Calculated properties

DFT (PBEsol) gives NbP₂ (C2/m) a Debye temperature from elastic constants of 590.5 K.

DFT (PBE) gives NbGe₃ (I4/mmm) (fixed NbGa₃ cell) a near-Fermi-level density of states (DOS, window half-width ≈ 0.2 eV) of 0.683 states/eV per atom and a mean Fermi velocity ⟨vF⟩ of 5.170 10⁵ m/s.

PET-OMAD-S (machine-learned potential) predicts that K₃OI (Pm-3m) (at 6 GPa) has an average volume per atom of 24.0 A^3/atom. In experiments on K3OI (Pm-3m) at ambient pressure, the volume is 29.49 Å³/atom (diffraction).

DFT (PBE) predicts that B2 TiRu (Pm-3m) (+3% biaxial strain in the (110) plane) has an average volume per atom of 15.2 A^3/atom. When unstrained TiRu (Pm-3m) is measured, the volume is 14.42 Å³/atom (diffraction).

PET-OMat-S (machine-learned potential) gives cubic ZrN an average volume per atom of 12.1 A^3/atom. Experimentally, ZrN (Fm-3m) has a volume of 11.99 Å³/atom (diffraction).

DFT (PBEsol) gives 1T-LiTiS₂ ((11-20) plane strained biaxially by +0.8%) a length of lattice vector a of 3.400 Å, a c of 6.205 Å, a mass per unit volume of 3.196 g/cc, an average nearest-neighbor distance of 2.470 Å, a shortest Li–neighbor distance in the first coordination shell of 2.548 Å and a longest Li bond length in the first coordination shell of 2.555 Å. When unstrained LiTiS2 (P-3m1) is measured, a = 3.455, c = 6.195 Å.

vdW-DF-cx predicts that Rb₂NaRhF₆ (Fm-3m) (remark: doubtful) has a directionally averaged hole effective mass (harmonic mean) of 6.789 m0.

PET-OMat-S (machine-learned potential) predicts that InGa₂PBi₂ (I-4m2) (remark: without LO-TO splitting) has a maximum zone-center phonon frequency (no LO-TO splitting) of 263 cm⁻¹.

PET-MAD-S 1.6 (machine-learned potential) gives AuPd₂In (P-3m1) a Voigt–Reuss–Hill shear modulus of 34.29 GPa, a Hill-averaged Young's modulus of 94.07 GPa, a single-crystal elastic constant C11 of 136.3 GPa, a single-crystal elastic constant C12 of 99.58 GPa, a single-crystal elastic constant C13 of 109.2 GPa and a single-crystal elastic constant C33 of 237.0 GPa.

HSE06@PBE gives antifluorite Rb2O (Fm-3m) a theoretical Eg (direct) of 3.649 eV.

GFN1-xTB (tight binding) gives 3C-SiC (F-43m) (+3% uniaxial strain parallel to [111]) an average volume per atom of 11.5 A^3/atom. In the lab, unstrained SiC (F-43m) shows a volume of 10.35 Å³/atom (diffraction).

DFT (PBEsol) gives HfZrC₂ (P4/mmm) a near-Fermi-level density of states (DOS, window half-width ≈ 0.4 eV) of 0.152 states/eV per atom, a Voigt–Reuss–Hill shear modulus of 181.2 GPa, a Hill-averaged Young's modulus of 436.3 GPa, a maximum phonon frequency at Γ (simulation cell) of 565.8 cm⁻¹, a formation energy referenced to the Fm-3m phases of ZrC and HfC of 4.549 meV atom⁻¹ and a ν_VRH of 0.204.